We ran r²SCAN on CaNbN₂ (R3̄m, #166) and found that its ρ is 5.52 g/cm^3, its signed distance to the hull of all other phases (positive above) is 15 meV atom⁻¹ and its DOS at the Fermi level is 0.41 per eV per atom.
We ran r2SCAN, from the Fermi surface on UReB₂ (Pnma, #62) and found that its average Drude plasma frequency is 1.47 eV.
We ran r²SCAN on MgIr₄Al₃ (P4/mmm, #123) and found that its V/N is 13.6 Å³ per atom.
We ran HSE06 on CsBe₂(BO₃)F₂ (R32, #155) and found that its theoretical E_g^dir is 7.84 eV. Experimentally, it has an optical gap of 8.23 eV (UV absorption edge).
We ran r2SCAN, at 300 K with vibrations on Ni3B (Pnma) and found that its r2SCAN volume at 300 K including vibrational effects is 9.26 Å³ per atom. As measured, it has a volume of 9.48 Å³/atom (293 K, diffraction).
We ran scattering in proportion to the density of states in r2SCAN with spin-orbit coupling on CsPbSb (Imm2, #44) (temperature: 600, doping: 20) and found that its thermoelectric power for 10²⁰ electrons/cm³ at 600 K assuming a relaxation time inversely proportional to the density of states is -223 uV/K and its p-type Seebeck coefficient S (10²⁰ cm⁻³, 600 K, DOS-proportional scattering) is 200 uV/K.
When LuCoAl₅ (P4/mmm, #123) is calculated with r²SCAN, the ρ is 5.31 g/cm^3, the signed distance to the hull of all other phases (positive above) is -6 meV atom⁻¹, the atomisation energy per atom is 4.32 eV/atom and the DOS at the Fermi level is 0.27 per eV per atom.
We ran PBE on Au₃InBi₂ (P3m1, #156) and found that its ρ is 11.96 g/cm^3, its signed distance to the hull of all other phases (positive above) is 8 meV atom⁻¹, its atomisation energy per atom is 2.84 eV/atom and its DOS at the Fermi level is 0.45 per eV per atom.
We ran r²SCAN on WH₂ (P6₃mc, #186) and found that its formation enthalpy is 0.29 eV/atom.
When TcRh₃ (R3̄m, #166) is calculated with r²SCAN, the intrinsic resistivity at 300 K is 12.2 micro-ohm cm.
When VO (Pmmn) is calculated with r²SCAN, the max. atomic moment is 2.05 μ_B, the saturation magnetization is 0.00 T and the energy of the lowest non-ferromagnetic order relative to the ferromagnetic state is -455.4 meV per magnetic atom.
We ran r²SCAN on PtTl₂ (I4/mcm, #140) and found that its net spin moment is 0.00 μ_B/atom.
We ran G0W0 from r2SCAN on Cs₂ScInBr₆ (Fm3̄m, #225) (gap: G0W0, wavelength: 589, thickness: 500) and found that its theoretical E_g (G0W0, target gap for shifting the spectrum) is 4.12 eV.
We ran PBE on ZnAlPS (R3m) and found that its net spin moment is 0.00 μ_B/atom.
When the (312) Nb₆GeSb surface (Pm3̄, #200) is calculated with r²SCAN, the surface energy σ is 2.12 J/m^2.
We ran r2SCAN+rVV10 on CuBr₂Cl₅ (P2/c, #13) and found that its net spin moment is 0.00 μ_B/atom.